- SnAs2CSe5 (P3m1): PET-OMat-S (machine-learned potential) (remark: doubtful: it includes the strain energy of another functional's geometry) formation energy 0.4 eV per atom
- Sn3Si7 (I-4m2), +1.5% [001] uniaxial strain: r2SCAN mean transverse strain -0.415 %
- Mg3ZnTe4 (R-3m): PET-OMat-S (machine-learned potential) formation energy -0.6 eV per atom
- MgZnO2 (R-3m), biaxial ε∥ = +2.25%, (0001) plane: SevenNet-l3i5 (machine-learned potential) volume 10 Å³ per atom
- InGa2AlO6 (R3): revTPSS (remark: doubtful) hole mass (harmonic mean over directions) 1.740 m_e
- Mg5STe4 (I4/mmm): PBE density 4.395 g/cm³, mean distance to the nearest neighbour 2.785 Å, lattice constant a 4.143 Å, lattice constant c 29.23 Å, mean distance from the Mg site to its 6 nearest neighbours 2.933 Å
- MgGeN2 (P3m1): GW (G₀W₀@PBE) calculated smallest direct gap 1.336 eV; vs expt.: MgGeN2 (Pna21): band gap = 4.28 eV (film, optical transmittance)
- YSc4N5 (I4/m), +1% biaxial strain in the (110) plane: HSE06 calculated band gap 0.9 eV